DFT results

Q: What does PET-MAD-S 1.6 (machine-learned potential) give for AlGa$_{2}$BAs$_{4}$ (P3m1, #156)?
A: The E$_{form}$ is -0.24 eV atom⁻¹.

Task: estimate the GGA-PBEsol result for ZnCd$_{5}$P$_{2}$As$_{2}$ (Cmmm, #65).
Answer: E$_{form}$ 0.04 eV atom⁻¹

Q: What does PBE+D3 give for Bi$_{2}$O$_{2}$S (I4/mmm, #139)?
A: The E$_{form}$ is -0.98 eV atom⁻¹.

Q: What does GGA-PBEsol give for SnSiGe$_{2}$O$_{8}$ (Immm, #71)?
A: The E$_{form}$ is -1.93 eV atom⁻¹.

Q: What does PET-OMat-S (machine-learned potential) give for D019 Co$_{3}$Nb?
A: The E$_{form}$ is -0.17 eV atom⁻¹.
When Co3Nb (phase not stated) is measured, the formation enthalpy is -14.1 kcal/mol (298 K).

Task: estimate the r2SCAN+D3(BJ)-ATM result for Sc4InN5 (I4/mmm).
Answer: E$_{form}$ -1.78 eV atom⁻¹

Q: What does SevenNet-0+D3(BJ) (machine-learned potential) give for BiTeCl (P6$_{3}$mc, #186)?
A: The E$_{form}$ is -0.67 eV atom⁻¹.
In experiments on it, the formation enthalpy is -165 kJ/mol (give or take 0.023, at 298 K, from vapour pressures).

Task: estimate the rSCAN result for SnSiC2 (P63mc) (remark: doubtful: it includes the strain energy of another functional's geometry).
Answer: E$_{form}$ 0.35 eV atom⁻¹